DFT results

CoGeMg (#129); r2SCAN+rVV10 (remark: the magnetic order is undecided); total magnetic moment per atom 0.00 Bohr magnetons per atom
alpha-zirconium monosilicide; DFT (r2SCAN); total magnetic moment per atom 0.00 Bohr magnetons per atom
GaGd2Ir3 (#166); DFT-PBE; maximum on-site magnetic moment 6.94 μB; saturation magnetisation μ_0M_s 0.00 T; unsigned degree of spin polarisation at E_F 0.0 %; min(E_non-FM) − E_FM -1 meV per magnetic atom
Mn2GeS4 (Pnma); DFT (r2SCAN); total magnetic moment per atom 0.00 Bohr magnetons per atom
Ca2PN3 (Cmc21); DFT-PBE; calculated smallest valence-to-conduction band separation at the same k-point 2.63 eV
Co2Cs4Fe2O9 (#147); r2SCAN+rVV10; density ρ 4.30 g/cc; E_compound − E_competing phases 50 meV atom⁻¹; atomisation energy per atom 4.45 eV atom⁻¹
Al3Rh2Sm (#191); DFT-PBE; density ρ 6.87 g/cc; E_compound − E_competing phases 53 meV atom⁻¹; electronic DOS g(E_F) 0.71 per eV per atom
F8GeSi (#88); r2SCAN+D4; cell volume per atom 13.7 Å³/atom
OsO2 (Fm-3m); hybrid DFT (HSE06); calculated smallest valence-to-conduction band separation at the same k-point 3.26 eV
double perovskite NiO6RuY2; r2SCAN+U; total magnetic moment per atom 0.00 Bohr magnetons per atom
PtGa (Pm-3m); DFT (r2SCAN); density ρ 14.82 g/cc; atomisation energy per atom 4.75 eV atom⁻¹; electronic DOS g(E_F) 0.345 per eV per atom
CrO3V (#148); DFT (r2SCAN); density ρ 5.12 g/cc
BaF4Pd (#140); DFT (r2SCAN); calculated band-gap energy 1.89 eV
MgTiRh6B (F-43m), no spin; DFT (r2SCAN); cell volume per atom 13.5 Å³/atom
LaRhSr (#62); DFT-PBE; total magnetic moment per atom 0.00 Bohr magnetons per atom
CaCoN (#129); DFT (r2SCAN); maximum on-site magnetic moment 2.18 μB; saturation magnetisation μ_0M_s 0.00 T; unsigned degree of spin polarisation at E_F 0.0 %; min(E_non-FM) − E_FM -7 meV per magnetic atom
GaI7MoRb (#36); r2SCAN+rVV10; maximum on-site magnetic moment 2.14 μB; saturation magnetisation μ_0M_s 0.00 T; min(E_non-FM) − E_FM -211 meV per magnetic atom
Y2C3 (I-43d); DFT-PBE; total magnetic moment per atom 0.00 Bohr magnetons per atom
BrHf2S5Sb (#1); DFT-PBE; cell volume per atom 35.1 Å³/atom
AsCs2Li (#63); DFT (r2SCAN); cell volume per atom 37.6 Å³/atom
Ag2BaO4 (#65); r2SCAN+rVV10; modulus of rigidity 22 GPa; tensile modulus 60 GPa
KNRu (#129); r2SCAN+rVV10; formation enthalpy 0.15 eV atom⁻¹
Rh5Y (#216); DFT-PBE; modulus of rigidity 13 GPa; tensile modulus 39 GPa
O28Rb6V11 (#8); r2SCAN+U (remark: the magnetic order is undecided); total magnetic moment per atom 0.11 Bohr magnetons per atom
EuSeO3 (R3c); DFT (r2SCAN); total magnetic moment per atom 1.40 Bohr magnetons per atom
Ag2BaCdSb2 (#166); r2SCAN+rVV10; formation enthalpy -0.36 eV atom⁻¹
magnesium fluoride (#84); DFT-PBE; density ρ 1.97 g/cc; E_compound − E_competing phases 65 meV atom⁻¹; atomisation energy per atom 4.73 eV atom⁻¹; vs experimental value: MgF2 (P42/mnm): density 3.148 g/cm³ (theoretical density), cohesive energy 4.91 eV per atom (heats of formation)
BrGeN (#4); r2SCAN+rVV10; E_compound − E_competing phases 36 meV atom⁻¹
LaRh2Cu2B (Cmm2); DFT (r2SCAN); density ρ 8.93 g/cc; E_compound − E_competing phases 8 meV atom⁻¹; atomisation energy per atom 5.30 eV atom⁻¹; electronic DOS g(E_F) 0.41 per eV per atom
Mn2Be17 (C2/m); DFT (r2SCAN); density ρ 2.70 g/cc; E_compound − E_competing phases 29 meV atom⁻¹; atomisation energy per atom 3.80 eV atom⁻¹; electronic DOS g(E_F) 0.16 per eV per atom
sodium fluoride (#65); DFT (r2SCAN); cell volume per atom 13.6 Å³/atom; vs experimental value: NaF (Fm-3m): volume 12.49 Å³/atom (341 K, diffraction)
hydroxylborite (BH3Mg3O6); DFT (r2SCAN); formation enthalpy -2.29 eV atom⁻¹